Crystal; Symmetry; System; Method; Remark; Calculated maximum bandgap in the neighbourhood of the Fermi energy [eV]; Calculated highest occupied to lowest unoccupied eigenvalue gap [eV]; measured
GeMg2O6Sn; R3, rhombohedral; neutral native Ge interstitial (Ge(i)), supercell of 40 atoms; HSEsol; -; 2.796; 2.796; -
SnGeSiN4; Cc; -; HSE06@PBE; -; 2.948; 2.948; -
C7Ge; P-43m, cubic; -; DFT-PBE; -; 2.413; 2.413; -
perovskite potassium zinc fluoride; -; Ga substitutional on Zn (GaZn), doped with 25% gallium; LAK; doubtful: the moment doesn't fit the electron count, so bands are partly filled on this k-mesh; 3.413; 0.000; -
Mg2N4SiSn; I-4, tetragonal; -; DFT-PBEsol; -; 2.136; 2.136; -
Mg2BeZn2S5; R3m; -; HSEsol; -; 3.884; 3.884; -
PtI2 (platinum(II) iodide); P-1, triclinic; -; HSEsol; -; 2.012; 2.012; -
BeS2TeZn2; Imm2, orthorhombic; -; DFT-PBE; -; 1.305; 1.305; -
BiSb3Se3Te3; Cm, monoclinic; neutral Sb vacancy (VSb) (site 3 of 3), supercell of 30 atoms; DFT-r2SCAN; -; 0.421; 0.000; -
ordered MoSe1.5Te0.5; P3m1, trigonal; S substitutional on Se (SSe) (site 2 of 3), site fraction 1/12; B3LYP; -; 1.533; 1.533; MoSe1.5Te0.5 (alloy, P63/mmc): optical gap = 1.42 eV (1 layer, photoluminescence peak)
InGa3Al2P6; P3m1; neutral P vacancy (site 3 of 6), 36-atom cell; LAK; -; 0.287; 0.000; -
Cd4S3Se; P3m1; neutral S vacancy (site 3 of 3), 32-atom cell; PBE0@PBE; -; 2.759; 2.759; -